Calculated properties

Within r2SCAN+rVV10, Co<sub>7</sub>Ti (P-6m2) (remark: doubtful) is found to have a magnetic moment of 1.22 μB per atom.
Ti3S4Te2 (P3m1) was studied in HSE06+D3(BJ), where its density of states within about 0.2 eV of the Fermi level equals 0.168 states/eV per atom.
PdIn5 (P4/mmm) (+1.5% uniaxial strain along [110]) was studied in r2SCAN+rVV10, where its density of states within about 0.2 eV of the Fermi level equals 0.350 states/eV per atom, its energy relative to the unstrained cell equals 0.860 meV/atom and its uniaxial stress, positive in tension equals 0.697 GPa.
Within r2SCAN+D3(BJ), nitrogen (N) (P6<sub>3</sub>/mmc) (-2% biaxial strain in the (0001) plane) is found to have a calculated band gap of 7.33 eV. Measurements on N2 (Pa-3) find an optical gap of 8.5 eV (film, 6 K, VUV absorption).
ScRbTe<sub>2</sub> (P6<sub>3</sub>/mmc) was studied in mTASK, where its electron effective mass equals 0.72 electron masses.
Within MS2, Cs<sub>3</sub>SF (Pm-3m) is found to have a calculated smallest direct gap of 2.616 eV.
D03 Fe<sub>3</sub>Ge (+1.5% uniaxial strain along [111]) was studied in WC, where its magnetic moment equals 1.30 μB per atom. In experiments on unstrained Fe3Ge (Fm-3m), the saturation moment per atom is 1.323 μB (saturation magnetisation).
SnAuNi<sub>2</sub> (F-43m) was studied in DFT-LDA, where its density of states within about 0.2 eV of the Fermi level equals 0.561 states/eV per atom and its mean Fermi velocity equals 6.323 10⁵ m/s.
HfZrIrCo (F-43m) was studied in r2SCAN+rVV10 (remark: not the ground state), where its density of states within about 0.2 eV of the Fermi level equals 0.476 states/eV per atom, its mean Fermi velocity equals 4.298 10⁵ m/s, its spin polarisation near the Fermi level equals 49.03 % and its largest spin moment on one atom equals 1.682 μB.
TaRuCu3Pt (Cm) (Cm order with 42% unlike pairs) was studied in BLYP, where its density of states within about 0.4 eV of the Fermi level equals 0.695 states/eV per atom.
Within rVV10, C<sub>2</sub>I<sub>4</sub>O<sub>2</sub>Pt<sub>2</sub> (C2/c) (-1.6% biaxial strain in the (010) plane) (remark: doubtful) is found to have an electron effective mass of 2.23 electron masses.
Within DFT (PBEsol), Cd<sub>2</sub>Ag<sub>3</sub>SbO<sub>6</sub> (C2/m) is found to have a lowest optical phonon at the zone centre (negative if imaginary) of 33.71 cm⁻¹.
Si3NbO8 (Cmmm) was studied in DFT (r2SCAN) (remark: doubtful: it relaxed to a cell whose proportions differ from the given one's by over 8%), where its volume equals 9.3 Å³ per atom.
Within rev-vdW-DF2, BiSn<sub>4</sub>As<sub>2</sub> (P1) is found to have a density of states within about 0.4 eV of the Fermi level of 0.285 states/eV per atom.
Within hybrid DFT (HSE06), VSrF<sub>6</sub> (R-3m) (spins alternating (0001) planes) is found to have a magnetic moment of 0.00 μB per atom.
AuAgK<sub>2</sub>S<sub>2</sub> (Ama2) was studied in PET-OMat-S (machine-learned potential), where its volume equals 25.9 Å³ per atom.
Within DFT (PBEsol), MgZnSe2 (R3m) is found to have a hole mass (harmonic mean over directions) of 0.336 m_e, a shear modulus (Hill average) of 19.75 GPa, a Young's modulus (Hill average) of 52.92 GPa, an elastic constant C11 of 87.47 GPa and an elastic constant C12 of 40.32 GPa.
BaNa<sub>4</sub>As<sub>2</sub> (R-3m) was studied in HLE16, where its hole mass (harmonic mean over directions) equals 0.967 m_e.
Within DFT (PBEsol), Nb<sub>4</sub>Ta<sub>3</sub>Hf (Cmmm) is found to have a formation energy of 0.03 eV per atom.
Within DFT (PBEsol), AgLiSiSSe<sub>2</sub> (P2<sub>1</sub>) is found to have a formation energy of -0.60 eV per atom.
Within DFT (r2SCAN), ordered RbTa<sub>0.25</sub>Nb<sub>0.75</sub>N<sub>2</sub> (P-4) is found to have a density of 4.835 g/cm³, a mean distance to the nearest neighbour of 2.219 Å, a lattice constant a of 6.013 Å, a lattice constant c of 8.679 Å and a mean distance from the Rb site to its 4 nearest neighbours of 3.074 Å.
krypton (Kr) (Im-3m) was studied in GW (G0W0 from HSE06), where its onset of strong absorption (10 per μm) equals 12.07 eV, its reflectance at 589 nm equals 2.296 %, its refractive index at 589 nm equals 1.357, its extinction coefficient at 589 nm equals 0.000, its refractive index at 193 nm equals 1.402 and its extinction coefficient at 193 nm equals 0.000. In experiments on Kr (solid, Fm-3m), the refractive index is 1.367 (at 589 nm, 67 K).
Within HSE06@PBE, BaGa2Te4 (Cccm) is found to have a calculated smallest direct gap of 1.328 eV.
ordered Mg<sub>0.25</sub>Hg<sub>0.75</sub>Se<sub>0.5</sub>Te<sub>0.5</sub> (P3m1) was studied in DFT (r2SCAN), where its formation energy equals -0.41 eV per atom.